First-principles data

When Zr₃HfSSe₇ in P3m1 is calculated with PET-OMat-S+D3(BJ) (machine-learned potential), the elastic constant C44 is 17.50 GPa. When Ga6P2AsSb3 in Pmm2 (on the lattice of In6P2AsSb3) is calculated with PBEsol, the average distance from each atom to its closest neighbor is 2.676 Å and the average distance from the Ga site to its 4 nearest neighbors is 2.701 Å. When cubic KBH₄ in F-43m is calculated with PBE, the effective mass of electrons is 0.69 m₀. When Al₂AsSb in P-4m2 is calculated with PBEsol, the mean atomic volume is 26.0 A^3/atom. We ran r²SCAN on AlFe₃C in Pm-3m (lattice parameters set to Ti₃AlC values) and found that its net magnetic moment μ is 1.59 Bohr magnetons per atom. When VTaCSi in R3m (+2.25% biaxial strain parallel to (0001)) is calculated with MS2, the density of states within about 0.2 eV of the Fermi energy is 0.823 states/eV per atom and the mean Fermi velocity ⟨v_F⟩ is 3.709 10⁵ m/s. We ran LDA (VWN) on TiHfSi₂ in Cmmm (remark: doubtful) and found that its mean Fermi velocity ⟨v_F⟩ is 3.921 10⁵ m/s. We ran PBEsol on CrTiO₃ in R-3 and found that its density of states within about 0.2 eV of the Fermi energy is 0.358 states/eV per atom, its spin polarization around the Fermi energy is 1.70 % and its highest spin magnetic moment among all atomic sites is 2.391 Bohr magnetons. We ran PET-OMat-S (machine-learned potential) on TaRuIrCo in Pmmm and found that its Voigt–Reuss–Hill shear modulus is 142.4 GPa, its polycrystalline Young's modulus (Hill) is 362.3 GPa, its Poisson's ratio (Voigt–Reuss–Hill average) is 0.272, its longitudinal acoustic velocity (polycrystalline average) is 5.370 km s⁻¹, its shear sound speed (polycrystalline) is 3.005 km s⁻¹ and its Debye temperature derived from elastic moduli is 412.9 K. When Cd₂SeTe in P3m1 is calculated with PET-MAD-S 1.6 (machine-learned potential), the mean atomic volume is 32.0 A^3/atom. When an isolated sheet of GeBi₂S₂Te₂ (strained +1% along both in-plane axes) is calculated with PBE+SOC (remark: doubtful), the work function Φ is 5.41 eV. We ran LDA on Al₂NP in P3m1 and found that its lowest zone-center optical phonon frequency (negative if imaginary) is 144.8 cm-1. When GaAlIn₂As₄ in Pm (+2.25% biaxial (010) strain at constant perpendicular cell length) is calculated with PBE, the strain energy E_s is 9.774 meV atom⁻¹ and the mean in-plane normal stress in the tension-positive convention is 2.703 GPa. When Al₄NP₂As in R3m is calculated with PET-OMat-S (machine-learned potential), the lowest zone-center optical phonon frequency (negative if imaginary) is 66.83 cm-1. We ran HSE06@PBE on vacancy-ordered double perovskite Cs2SnCl6 in Fm-3m and found that its calculated electronic band gap is 3.97 eV. Measurements on Cs2SnCl6 (Fm-3m) find an optical gap of 4.39 eV (powder, UV-vis absorption edge). When NiO in R-3m is calculated with mBJ, the calculated electronic band gap is 4.47 eV. When it is measured, the band gap is 4.0 eV (powder, O K-edge x-ray emission and absorption).